Simulation summary

According to GGA-PBEsol, Co2Pt (Cmcm) (-3.6% uniaxial strain along [100]) has a magnetic moment of 1.28 μB per atom.

According to MGGAC, Na2AlNiO4 (P2/m) (at 6 GPa) (remark: not the ground state) has a magnetic moment of 0.00 μB per atom.

According to LDA, cubic GaVF3 (Pm-3m) (biaxially strained by +2% in the (001) plane) has a magnetic moment of 0.00 μB per atom.

At the PBEsol+SOC level, trigonal Ti2WS6 (P-31m) shows a magnetic moment of 0.15 μB per atom.

At the r²SCAN level, cubic FeYSrBaO6 (F-43m) shows a magnetic moment of 0.30 μB per atom.

According to MGGAC, Cr3GaTiSe8 (R3m) (spins parallel) has a magnetic moment of 0.69 μB per atom.

According to SOGGA11, quaternary Heusler MnRhCoSn (F-43m) has a magnetic moment of 1.26 μB per atom. As measured, it has a saturation moment per atom of 1.208 μB (5 K, SQUID magnetometry).

At the GGA-PBEsol level, MnSb2O6 (P-31m) shows a magnetic moment of 0.56 μB per atom. Experiment gives it a saturation moment per atom of 0.5444 μB (powder, in a saturating field, 2.4 K, pulsed-field magnetisation up to 25 T).